We ran DFT (PBE) on germanium monotelluride (Fm-3m) (on the lattice of MnTe) and found that its polycrystalline Poisson's ratio ν (Hill average) is 0.224. Experimentally, unstrained GeTe (rhombohedral, R3m) has a Poisson's ratio of 0.25 (ceramic, 300 K, derived from ultrasonic sound velocities). When cubic Laves phase lanthanum dialuminide (Fd-3m) is calculated with DFT (PBEsol), the polycrystalline Poisson's ratio ν (Hill average) is 0.225, the longitudinal acoustic velocity (polycrystalline average) is 5.271 km s⁻¹, the isotropic aggregate VS is 3.142 km s⁻¹ and the Debye temperature derived from elastic moduli is 370.6 K. Experimentally, LaAl2 (Fd-3m) has a Debye temperature of 352 K (calorimetric, low-temperature heat capacity). When vacancy-ordered double perovskite caesium hexachloroplumbate(IV) (Fm-3m) is calculated with DFT (PBE), the polycrystalline Poisson's ratio ν (Hill average) is 0.287, the longitudinal acoustic velocity (polycrystalline average) is 1.948 km s⁻¹, the isotropic aggregate VS is 1.065 km s⁻¹ and the Debye temperature derived from elastic moduli is 107.8 K. When AlNaGe (F-43m) is calculated with DFT (r2SCAN), the polycrystalline Poisson's ratio ν (Hill average) is 0.208, the longitudinal acoustic velocity (polycrystalline average) is 5.569 km s⁻¹, the isotropic aggregate VS is 3.381 km s⁻¹ and the Debye temperature derived from elastic moduli is 402.8 K. We ran DFT (r2SCAN) on NaCl-type hafnium monocarbide and found that its polycrystalline Poisson's ratio ν (Hill average) is 0.187, its longitudinal acoustic velocity (polycrystalline average) is 6.397 km s⁻¹, its isotropic aggregate VS is 3.968 km s⁻¹ and its Debye temperature derived from elastic moduli is 562.2 K. Experiment gives it a Poisson's ratio of 0.18 (298 K) and a Debye temperature of 549 K (calorimetric, per gram-atom basis, average or preferred value, low-temperature heat capacity). We ran PW91 on LiNa3Br4 (P-43m) and found that its polycrystalline Poisson's ratio ν (Hill average) is 0.449, its longitudinal acoustic velocity (polycrystalline average) is 2.572 km s⁻¹, its isotropic aggregate VS is 0.783 km s⁻¹ and its Debye temperature derived from elastic moduli is 82.08 K. When zincblende gallium(III) phosphide is calculated with PBE+D3, the polycrystalline Poisson's ratio ν (Hill average) is 0.233, the calculated Vickers hardness (empirical relation) is 7.771 GPa, the longitudinal acoustic velocity (polycrystalline average) is 6.031 km s⁻¹, the isotropic aggregate VS is 3.557 km s⁻¹ and the Debye temperature derived from elastic moduli is 428.4 K. Experiment gives it a Poisson's ratio of 0.307 (zincblende), a Knoop hardness of 964 kgf/mm², or 9.45 GPa (zincblende), a longitudinal speed of sound of 6.32 km/s (298 K), a transverse speed of sound of 3.75 km/s and a Debye temperature of 456 K (zincblende). We ran DFT (r2SCAN) on rocksalt scandium mononitride (Fm-3m) and found that its polycrystalline Poisson's ratio ν (Hill average) is 0.188, its longitudinal acoustic velocity (polycrystalline average) is 10.14 km s⁻¹, its isotropic aggregate VS is 6.288 km s⁻¹ and its Debye temperature derived from elastic moduli is 915.8 K. When it is measured, the Debye temperature is 721 K. We ran optB88-vdW on galena (lead sulphide) (Fm-3m) and found that its polycrystalline Poisson's ratio ν (Hill average) is 0.271, its longitudinal acoustic velocity (polycrystalline average) is 3.671 km s⁻¹, its isotropic aggregate VS is 2.057 km s⁻¹ and its Debye temperature derived from elastic moduli is 226.2 K. As measured, PbS (Fm-3m) has a Poisson's ratio of 0.27 (polycrystal), a longitudinal speed of sound of 3460 m/s (NaCl type), a transverse speed of sound of 1910 m/s (NaCl type) and a Debye temperature of 227 K (200 K, calorimetric). We ran DFT (PBE) on LaBi3 (Pm-3m) and found that its polycrystalline Poisson's ratio ν (Hill average) is 0.407. When L12 TiPt3 (Pm-3m) is calculated with DFT (PBEsol), the polycrystalline Poisson's ratio ν (Hill average) is 0.298, the longitudinal acoustic velocity (polycrystalline average) is 4.950 km s⁻¹, the isotropic aggregate VS is 2.655 km s⁻¹ and the Debye temperature derived from elastic moduli is 359.5 K. When FeSi-type ruthenium monosilicide is calculated with DFT (LDA), the polycrystalline Poisson's ratio ν (Hill average) is 0.298, the longitudinal acoustic velocity (polycrystalline average) is 6.808 km s⁻¹, the isotropic aggregate VS is 3.650 km s⁻¹ and the Debye temperature derived from elastic moduli is 519.0 K. When PbSe (Fm-3m) (on the lattice of PbS) is calculated with DFT (r2SCAN), the polycrystalline Poisson's ratio ν (Hill average) is 0.303, the longitudinal acoustic velocity (polycrystalline average) is 3.760 km s⁻¹, the isotropic aggregate VS is 1.999 km s⁻¹ and the Debye temperature derived from elastic moduli is 222.6 K. As measured, unstrained PbSe (Fm-3m) has a Poisson's ratio of 0.29 (300 K, from measured sound speeds, ultrasonic pulse-echo), a transverse speed of sound of 1750 m/s (300 K, ultrasonic pulse-echo) and a Debye temperature of 138 K (200 K, calorimetric). As measured, unstrained PbSe (NaCl type, Fm-3m) has a longitudinal speed of sound of 3220 m/s, or 3.22 km/s. We ran DFT (PBE) on Pb3Mg (Pm-3m) and found that its polycrystalline Poisson's ratio ν (Hill average) is 0.379, its longitudinal acoustic velocity (polycrystalline average) is 2.414 km s⁻¹, its isotropic aggregate VS is 1.067 km s⁻¹ and its Debye temperature derived from elastic moduli is 115.4 K. When PbCs2F6 (Fm-3m) is calculated with PBE+D3, the polycrystalline Poisson's ratio ν (Hill average) is 0.348, the longitudinal acoustic velocity (polycrystalline average) is 2.220 km s⁻¹, the isotropic aggregate VS is 1.073 km s⁻¹ and the Debye temperature derived from elastic moduli is 128.3 K. We ran MS2 on rocksalt indium(III) antimonide and found that its polycrystalline Poisson's ratio ν (Hill average) is 0.413. In experiments on InSb (F-43m), the Poisson's ratio is 0.298 (isotropic average of measured elastic constants). We ran DFT (PBEsol) on C15 Mg2Th and found that its polycrystalline Poisson's ratio ν (Hill average) is 0.334, its longitudinal acoustic velocity (polycrystalline average) is 3.586 km s⁻¹, its isotropic aggregate VS is 1.790 km s⁻¹ and its Debye temperature derived from elastic moduli is 203.9 K. When Cs2AgYI6 (Fm-3m) is calculated with AM05, the polycrystalline Poisson's ratio ν (Hill average) is 0.347, the longitudinal acoustic velocity (polycrystalline average) is 2.386 km s⁻¹, the isotropic aggregate VS is 1.155 km s⁻¹ and the Debye temperature derived from elastic moduli is 110.1 K. We ran SCAN on AuLi3O (Pm-3m) and found that its polycrystalline Poisson's ratio ν (Hill average) is 0.237, its longitudinal acoustic velocity (polycrystalline average) is 4.127 km s⁻¹, its isotropic aggregate VS is 2.422 km s⁻¹ and its Debye temperature derived from elastic moduli is 347.0 K. We ran DFT (r2SCAN) on rock-salt YSb (Fm-3m) and found that its polycrystalline Poisson's ratio ν (Hill average) is 0.241, its longitudinal acoustic velocity (polycrystalline average) is 4.471 km s⁻¹, its isotropic aggregate VS is 2.611 km s⁻¹ and its Debye temperature derived from elastic moduli is 277.6 K. When RhAl3N (Pm-3m) (on the lattice of Fe3RhN) is calculated with DFT (LDA), the polycrystalline Poisson's ratio ν (Hill average) is 0.366, the longitudinal acoustic velocity (polycrystalline average) is 8.547 km s⁻¹, the isotropic aggregate VS is 3.923 km s⁻¹ and the Debye temperature derived from elastic moduli is 608.0 K. We ran DFT (PBE) on cubic MoPbO3 (on the lattice of BaMoO3) and found that its polycrystalline Poisson's ratio ν (Hill average) is 0.373, its longitudinal acoustic velocity (polycrystalline average) is 4.999 km s⁻¹, its isotropic aggregate VS is 2.252 km s⁻¹ and its Debye temperature derived from elastic moduli is 318.0 K. When fcc ruthenium metal is calculated with DFT (PBEsol), the polycrystalline Poisson's ratio ν (Hill average) is 0.251, the longitudinal acoustic velocity (polycrystalline average) is 7.002 km s⁻¹, the isotropic aggregate VS is 4.036 km s⁻¹ and the Debye temperature derived from elastic moduli is 562.3 K. When Ru (P63/mmc) is measured, the longitudinal speed of sound is 6.75 km/s (single crystal) and the Debye temperature is 600 K (0 K). When Ru (hcp, P63/mmc) is measured, the Poisson's ratio is 0.25 (298 K, annealed) and the transverse speed of sound is 3740 m/s. We ran DFT (PBE) on NbBiK2O6 (Fm-3m) and found that its polycrystalline Poisson's ratio ν (Hill average) is 0.154, its longitudinal acoustic velocity (polycrystalline average) is 6.200 km s⁻¹, its isotropic aggregate VS is 3.963 km s⁻¹ and its Debye temperature derived from elastic moduli is 533.2 K.